crystal; symmetry; functional; result; measured
TiNb2Mo; Immm, no. 71; r2SCAN; volume 17.1 Å³/atom; -
Cr2MoO6; P42/mnm, no. 136; PBE; "largest atomic moment 2.13 μB; magnetisation 0.00 T; lead of parallel spins over the best other order -47 meV per magnetic atom"; -
TiCuGe2; P4/nmm, no. 129; r2SCAN+rVV10; "density 7.25 g/cm³; cohesive energy 4.66 eV/atom; states at Fermi level 0.504 per eV per atom"; -
delafossite CuGaO2; R-3m, no. 166; PBE; "density 6.03 g/cm³; energy above competing phases -15 meV/atom; cohesive energy 4.40 eV/atom"; density 6.034 g/cm³ (X-ray)
Gd2AgAu2; I4mm, no. 107; r2SCAN; "shear modulus 30 GPa; Young's modulus 80 GPa"; -
Mg3P2; Pn-3m; r2SCANh; volume 21.4 Å³/atom; volume 20.75 Å³/atom (diffraction)
RbFeTe2; I-4m2, no. 119; r2SCAN+rVV10; "density 5.00 g/cm³; energy above competing phases 71 meV/atom; cohesive energy 3.25 eV/atom"; -
K2Ti5O8N2; C2/m, no. 12; r2SCAN+rVV10; "shear modulus 52.8 GPa; Young's modulus 133 GPa"; -